Calculated properties

With HSE06@PBE, we obtain for Ba2CaWS6 (space group I4/m, no. 87) (+3% biaxial strain in the (100) plane, other dimensions held) a calculated lowest direct band-gap energy E_dir of 1.360 eV. With AM05, we obtain for Ba2TiSnO6 (space group Amm2, no. 38) (+2.4% uniaxial strain along [001]) a calculated lowest direct band-gap energy E_dir of 2.563 eV. With LDA, we obtain for SnSi5C6 (space group P3m1, no. 156) a calculated lowest direct band-gap energy E_dir of 1.919 eV. Calculations on RbAsF6 (space group R-3, no. 148) (at 6 GPa) with PBE+D3(BJ) yield a calculated lowest direct band-gap energy E_dir of 5.212 eV. Calculations on a sheet of SnSO4 with HSE06@PBE yield a calculated lowest direct band-gap energy E_dir of 5.584 eV. With PBE0, we obtain for cubic PbTiO3 (at 8 GPa) a calculated lowest direct band-gap energy E_dir of 3.371 eV. With HSE06+D3(BJ)-ATM, we obtain for MgScGaSnN4 (space group Pm, no. 6) a calculated lowest direct band-gap energy E_dir of 2.448 eV. With HSE06@PBE, we obtain for In2GaBAs4 (space group I-4) (-1% biaxial strain in the (100) plane) a calculated lowest direct band-gap energy E_dir of 1.142 eV. With HSE06@PBE, we obtain for PbGeSSe (space group Pmc21) (-0.5% biaxial strain in the (010) plane) a calculated lowest direct band-gap energy E_dir of 1.371 eV. Calculations on a sheet of PtTe2 (+1.5% uniaxial strain along a shortest lattice vector) with PBE0@PBE yield a calculated lowest direct band-gap energy E_dir of 1.844 eV. Calculations on Ga2Al4AsPSb4 (space group P3m1, no. 156) with PBEsol+D3(BJ) (remark: doubtful: the gap is so narrow that the bands may be crossed or inverted) yield a calculated lowest direct band-gap energy E_dir of 0.023 eV. Calculations on cubic BaTiO3 (space group Pm-3m, no. 221) (+3% uniaxial strain along [111], other dimensions held) with r2SCAN yield a calculated lowest direct band-gap energy E_dir of 2.136 eV. Measurements on unstrained BaTiO3 (Pm-3m) find a band gap of 3.41 eV (thermal gap from high-temperature equilibrium conductivity (above 600 C), conductivity minimum vs PO2). Calculations on Ta2O5 (space group Cmmm, no. 65) (+2% biaxial strain in the (100) plane) with HSE06@PBE yield a calculated lowest direct band-gap energy E_dir of 4.412 eV. Experimentally, unstrained Ta2O5 (Amm2) has a band gap of 4.0 eV (powder, diffuse reflectance). With GW (G0W0 from PBEsol), we obtain for CdSiCS (space group P3m1, no. 156) (-1.5% uniaxial strain along [0001]) a calculated lowest direct band-gap energy E_dir of 2.113 eV. Calculations on Sr2Cl2BrI (space group R3m, no. 160) (+1.2% biaxial strain in the (0001) plane) with HSE06@PBE yield a calculated lowest direct band-gap energy E_dir of 5.255 eV. Calculations on Ga2AlAs3 (space group Cm) with PBE0@PBE yield a calculated lowest direct band-gap energy E_dir of 1.979 eV. With vdW-DF-cx, we obtain for Cs2Ge2Cl3Br3 (space group P4mm, no. 99) a calculated lowest direct band-gap energy E_dir of 0.498 eV. Calculations on ScInN2 (space group R-3m, no. 166) with HSE06+SOC yield a calculated lowest direct band-gap energy E_dir of 3.774 eV. Calculations on Mg4ZrSnSi2N8 (space group P1) with PBE yield a calculated lowest direct band-gap energy E_dir of 2.660 eV. Calculations on LiTaO3 (space group Amm2, no. 38) with HSE06 yield a calculated lowest direct band-gap energy E_dir of 5.135 eV. In the lab, LiTaO3 (R3c) shows a smallest direct gap of 4.9 eV (298 K). Calculations on MgCd2ZnO4 (space group P3m1, no. 156) with HSE06@PBE yield a calculated lowest direct band-gap energy E_dir of 1.453 eV. Calculations on alpha-Al2O3 (space group R-3c) with HSE06+D3(BJ) yield a calculated lowest direct band-gap energy E_dir of 7.994 eV. Experimentally, Al2O3 (R-3c) has a band gap of 8.8 eV. With PBEsol, we obtain for Sc3TaO7 (space group C2221, no. 20) (-0.8% biaxial strain in the (010) plane) a calculated lowest direct band-gap energy E_dir of 3.380 eV. Calculations on ZrTiO4 (space group C2, no. 5) with PBE yield a calculated lowest direct band-gap energy E_dir of 3.466 eV. Experimentally, ZrTiO4 (alloy, Pbcn) has a band gap of 3.65 eV (diffuse reflectance at room temperature).